First-principles data

[r²SCAN+rVV10] Pb8SSe6Te (Cmmm): computed bandgap = 0.58 eV
[revM06] triclinic CdSc₂SeTe₃ (P1): computed bandgap = 3.67 eV
[DFT-r2SCAN] trigonal BaCa₂As₂ (P3̄m1), in the BaCa₂P₂ lattice: computed bandgap = 1.75 eV
[r²SCAN-L] antifluorite dipotassium telluride, ε_[001] = +4.5%, uniaxial: computed bandgap = 2.32 eV
[HISS] monoclinic ordered In₀.₆Ga₀.₄P₀.₄Sb₀.₆ (C2), biaxial ε∥ = +0.8%, (010) plane: computed bandgap = 1.26 eV
[M06] tetragonal PbZnSe₂ (I4̄2d): computed bandgap = 2.03 eV
[r²SCANh] Ga2SeS (P3m1), +1.5% uniaxial strain along [1-100]: computed bandgap = 2.15 eV
[SCAN] tetragonal cadmium germanium diphosphide (P4̄m2): computed bandgap = 0.00 eV; vs measured: CdGeP2 (I-42d): band gap = 1.8 eV
[DFT-HSE06] AgAuSn8 (C222), +2% biaxial strain in the (100) plane: computed bandgap = 0.00 eV
[DFT-HSE06] rhombohedral ordered PbSnSe₀.₅Te₁.₅ (R3m): computed bandgap = 0.47 eV
[DFT-HSE06] orthorhombic WMoIrPt (Pmmm): computed bandgap = 0.00 eV
[DFT-HSE06] In3AlAs4 (Amm2), on the lattice of In3AlP4: computed bandgap = 1.51 eV
[DSH] BaPdBi2O6 (R3): computed bandgap = 2.58 eV
[DFT-HSE06] Li3TaO4 (C2/m), -2% biaxial strain in the (001) plane: computed bandgap = 3.84 eV; vs measured: unstrained Li3TaO4 (alloy, Fm-3m): band gap = 4.65 eV
[HSE03] BiSeCl (P3m1): computed bandgap = 1.84 eV
[DFT-HSE06] tetragonal NbNiSi (I4/mmm), in the ZrNiSi lattice: computed bandgap = 0.00 eV
[r²SCAN+D3(BJ)-ATM] VGa3 (I4/mmm): computed bandgap = 0.00 eV
[DFT-HSE06] orthorhombic ordered Sc₀.₂₅In₀.₅Al₀.₂₅N (Cmmm): computed bandgap = 2.14 eV
[DFT-HSE06] Pd3B (P6322): computed bandgap = 0.00 eV; vs measured: Pd3B (Pnma): band gap = 0 eV (metallic, no gap)
[AM05] In2HgTe2 (P21/m): computed bandgap = 0.00 eV
[DFT-r2SCAN] trigonal GeGa₄STe₆ (P3̄m1): computed bandgap = 0.00 eV
[GW (G0W0@PBEsol)] cubic iron disilicide (Fm3̄m), biaxial ε∥ = +3.6%, (001) plane: computed bandgap = 0.00 eV; vs measured: unstrained FeSi2 (Cmce): band gap = 0.87 eV (direct, optical absorption)
[DFT-HSE06] orthorhombic ordered SnSe₀.₅S₀.₅ (Pmc2₁): computed bandgap = 0.89 eV
[PBEsol+D3(BJ)] rhombohedral Mg₂Cd₅S₇ (R3m): computed bandgap = 1.34 eV